DFT results

We ran r2SCAN on β-TiFeH [Pmma, No. 51] and found that its resistivity–mean free path product along the worst axis is 15.8 ×10⁻¹⁶ Ω m² and its current spin polarisation P is 66 %.

When SrFe2F6 [C2/m] is calculated with r2SCAN+U, the minimum Fe–F interatomic distance is 2.01 angstrom and the minimum Sr–F interatomic distance is 2.43 angstrom.

When TlAs₂O₆ [P3̄1m, No. 162] is calculated with r2SCAN, the electron band mass is 0.30 mₑ.

When LaTiO₂N (LTON) [P1, No. 1] is calculated with HSE06, the calculated Eg (direct) is 1.51 eV and the calculated band gap in the presence of spin-orbit coupling is 1.51 eV.

We ran r2SCAN on Ta₃Au₂ [I4/mmm, No. 139] and found that its N(EF) is 0.62 per eV per atom.

When NaZnHSe [R3̄m, No. 166] is calculated with r2SCAN with spin–orbit coupling, the VB spin splitting is 0.00 meV, the k-linear spin-splitting coefficient of the valence band is 0.00 eV Å, the energy separation of the spin-split conduction bands is 0.00 meV and the linear spin-splitting coefficient of the conduction band is 0.00 eV Å.

When Ti5MnIr6 [P2/m] is calculated with r2SCAN, the resistivity–mean free path product along the worst axis is 24.0 ×10⁻¹⁶ Ω m².

We ran r2SCAN+rVV10 on AcMgGeBr [R-3m] and found that its V/N is 31 Å^3/atom.

When MnNiIr₂ [I4̄m2, No. 119] is calculated with r2SCAN, the density of states at the Fermi energy including spin-orbit interaction is 0.97 per eV per atom and the cohesive energy per atom with spin-orbit coupling (SOC) is 5.34 eV per atom.

When SrMgCu [P6̄2m, No. 189] is calculated with r2SCAN, the width of the photon-energy range with hyperbolic dispersion is 0.00 eV and the average imaginary part of the interband relative permittivity (800–2500 nm) is 35.

When Tl₂In₂SnCl₆ [C2/m, No. 12] is calculated with HSE06, the calculated Eg (direct) is 2.61 eV, the calculated band gap in the presence of spin-orbit coupling is 2.53 eV and the calculated smallest direct gap including spin–orbit coupling (SOC) is 2.53 eV.

When LiAgPbCl6 [P-31c] is calculated with r2SCAN+rVV10, the average Bader volume of Li is 3.6 Å^3, the average Bader volume of Ag is 18.6 Å^3, the average Bader volume of Pb is 16.9 Å^3 and the average Bader volume of Cl is 28.8 Å^3.

When Y₆N₃SeS₂ [C2/m, No. 12] is calculated with r2SCAN, the elastic constant C46 is -11.5 GPa.

We ran r2SCAN+U on CuZnPdF₆ [C2/c, No. 15] and found that its energy above the hull (EAH) is 30 meV atom⁻¹ and its calculated density is 5.29 g/cc.

When Au2Pb [Fd-3m] is calculated with r2SCAN, the plasma frequency is 2.55 eV, the RMS Fermi velocity is 5.49 ×10⁵ m/s and the ρ·λ is 44.0 ×10⁻¹⁶ Ω m². As measured, it has a plasma energy of 3.9 eV (single crystal, reflectivity).

When Y₂Pd₃AuGa₄ [P4̄m2, No. 115] is calculated with r2SCAN, the V/N is 19 Å^3/atom.

When CuScTe₂ [P3m1, No. 156] is calculated with r2SCAN+rVV10, the G-modulus is 26.3 GPa, the modulus of elasticity is 69.3 GPa, the Poisson's ratio is 0.32, the calculated density is 5.91 g/cc, the K is 62.4 GPa and the universal anisotropy factor AU is 0.36.

We ran r2SCAN+rVV10 shifted to the HSE06 gap on K₄ThSe₄ [C2/m, No. 12] and found that its RI at 589 nm (vibration direction 29° from a) is 2.05, its refractive index along the b axis at 589 nm is 2.14 and its n (λ = 589 nm, E at 60° to c) is 2.17.

When Sr₄RuNbO₈ [Cmmm, No. 65] is calculated with r2SCAN, the energy separation to the next valence band of the same spin is 0.24 eV.

We ran r2SCAN on NaPuWO₄(SO₄) [I4̄, No. 82] and found that its calculated Eg (direct) is 0.61 eV and its calculated band gap in the presence of spin-orbit coupling is 0.56 eV.

We ran r2SCAN on RhGaSn [F4̄3m, No. 216] and found that its average Bader volume of Rh is 20.8 Å^3, its average Bader volume of Ga is 15.8 Å^3 and its average Bader volume of Sn is 20.2 Å^3.

We ran r2SCAN on FeIr₃Al₂ [P4/mmm, No. 123] and found that its elastic constant C11 is 388 GPa, its elastic constant C12 is 172 GPa, its elastic constant C13 is 195 GPa, its elastic constant C33 is 370 GPa, its elastic constant C44 is 148 GPa and its elastic constant C66 is 150 GPa.

When Fr₂AmF₇ [C2/c, No. 15] is calculated with r2SCAN, the calculated band gap Eg is 1.2 eV.

When TiSn₂O₆ [P4₂/mnm, No. 136] is calculated with r2SCAN, the bulk modulus K is 217 GPa.